DFT results

tetragonal ClLuO in P4/nmm by r2SCAN+D4 → density 7.86 g/cm³
Ru2PdPt6Pb in I4/mmm by r²SCAN → density 17.93 g/cm³, cohesive energy 5.40 eV/atom, states at Fermi level 0.856 per eV per atom
rhombohedral EuO4S in R3m by r2SCAN+rVV10 (remark: the magnetic order is undecided) → magnetic moment 1.17 μB/atom
NaSrUTe3 in C2/m by GGA-PBE → formation energy -1.07 eV/atom
Cs2VP2 in Ibam by r²SCAN → density 3.70 g/cm³, energy above competing phases -56 meV/atom, cohesive energy 3.24 eV/atom, states at Fermi level 0.05 per eV per atom
γ′-Fe3NNi by GGA-PBE → magnetic moment 1.59 μB/atom [measured: saturation moment per atom = 1.44 μB]
hexagonal Co9CuSi6Zr3 in P6/mmm, non-spin-polarized by r²SCAN → volume 12.3 Å³/atom
LuCo4As2 in P42/mnm, double counting: fixed, kelvin: 600 by PBEsol+DMFT at 600 K with a fixed double counting, paramagnetic → paramagnet's gap by DMFT 0.0 eV, mass enhancement by DMFT 1.7, electronic heat capacity coefficient γ by DMFT, per formula unit 43.1 mJ/(mol K²), paramagnet's largest lasting local moment along one axis by DMFT 0.4 μB, largest instantaneous local moment along one axis by DMFT 1.49 μB
double perovskite BaMn2O6Y in C2/m by r²SCAN → volume 11.5 Å³/atom [measured: BaMn2O6Y (P2): volume = 11.58 Å³/atom (diffraction)]
triclinic Hf3La2Lu2O12 in P-1 by GGA-PBE → energy above competing phases 49 meV/atom
rhombohedral MnNi2O6Os in R3 by r2SCAN+U → volume 10.2 Å³/atom
tetragonal NiSiTa4 in P4/mcc by r²SCAN → bulk modulus 229 GPa